Calculated properties

We ran MACE-MPA-0 (machine-learned potential) on hexagonal C$_{12}$LiZn [P6/mmm, hexagonal] (biaxially strained by +1.6% in the (11$\bar{2}$0) plane) (remark: doubtful: it relaxed to a cell whose proportions differ from the given one's by over 8%) and found that its V/N is 12.3 Å3/atom.

We ran PET-OMAD-S (machine-learned potential) on orthorhombic GeSc$_2$Se$_2$Te$_2$ [Imm2, orthorhombic] (ε_[001] = -1.2%, uniaxial) and found that its ΔE vs. the undeformed cell is 1.566 meV per atom and its applied uniaxial stress (σ > 0 for tension) is -1.652 GPa.

Measurements on In2O3 (R-3c) find a highest zone-centre phonon of 590.3 cm⁻¹ (powder, room-temperature Raman scattering). When corundum-type indium sesquioxide [R$\bar{3}$c, rhombohedral] is calculated with PBEsol+D3(BJ) (remark: without LO-TO splitting), the highest-frequency Γ mode without LO–TO splitting is 587 cm⁻¹.

When GaBO3 (R-3c) is measured, the volume is 8.53 Å³/atom (100 K, diffraction). We ran MACE-MPA-0 (machine-learned potential) on calcite-type gallium borate [R$\bar{3}$c, rhombohedral] and found that its V/N is 9.0 Å3/atom.

When HfTi3Se8 [I-42m] (on the lattice of HfZr3Se8) is calculated with GGA-PBEsol, the mean distance to the closest neighbouring atom is 2.551 angstrom and the mean distance between the Ti site and its first-shell neighbors is 2.800 angstrom.

We ran r2SCAN+D4+SOC on orthorhombic CuRbS$_3$Th [Cmcm, orthorhombic] and found that its m$_e$* is 1.03 m_0.

When zinc-blende cadmium selenide is calculated with GGA-PBE (remark: doubtful: it includes the strain energy of another functional's geometry), the energy relative to wurtzite is -1.51 meV per atom.

We ran r²SCAN on TiW [Pm-3m] (remark: without LO-TO splitting) and found that its highest-frequency Γ mode without LO–TO splitting is 247 cm⁻¹.

Experimentally, GaP (zinc blende, F-43m) has a band gap of 2.34 eV (10 K). When rhombohedral gallium(III) phosphide [R$\bar{3}$m, rhombohedral] is calculated with HSE06@PBE, the computed bandgap energy is 1.40 eV.

When Al3Ta3N8 [Pm] is calculated with rev-vdW-DF2, the m$_e$* is 0.99 m_0.

We ran GGA-PBE on rhombohedral Al$_{10}$CoTa [R$\bar{3}$, rhombohedral] and found that its V/N is 15.5 Å3/atom.

We ran PET-OMat-S (machine-learned potential) on monoclinic Co$_3$Fe$_3$Ni$_5$Pt [Pm, monoclinic] and found that its polycrystalline shear modulus in the Voigt-Reuss-Hill approximation is 90.08 GPa, its Young's modulus (Voigt–Reuss–Hill average) is 230.8 GPa, its polycrystalline Poisson's ratio ν (Hill average) is 0.281, its polycrystalline longitudinal sound velocity is 5.430 km/s, its transverse elastic wave velocity in the polycrystal is 2.997 km/s and its elastic Debye temperature θ$_D$ is 440.6 K.

When tetragonal Cl$_6$LiPb$_2$Rb [P4/mmm, tetragonal] is calculated with GGA-PBE, the V/N is 36.4 Å3/atom.

When trigonal Mo$_7$N$_8$Nb [P3m1, trigonal] is calculated with LDA, the density of states within about 0.4 eV of the Fermi energy is 0.446 states/eV per atom.

We ran GGA-PBE on orthorhombic CoCuRhTa [Pmmm, orthorhombic] (7.5 GPa) and found that its V/N is 13.0 Å3/atom.

When tetragonal strontium aluminum niobate [P4/mmm, tetragonal] is calculated with LDA, the directional harmonic mean hole mass ⟨1/m$_h$*⟩⁻¹ is 1.216 m_0.